Simulation summary

* CaFeOS [No. 4], at the lattice parameters of CaFeOSe: GAM largest local magnetic moment (spin contribution) 3.414 Bohr magnetons
* NiTiO3 [No. 62]: PBEsol largest local magnetic moment (spin contribution) 1.495 Bohr magnetons; vs lab value: NiTiO3 (R-3): ordered moment 2.25 μB (powder, for Ni, neutron diffraction)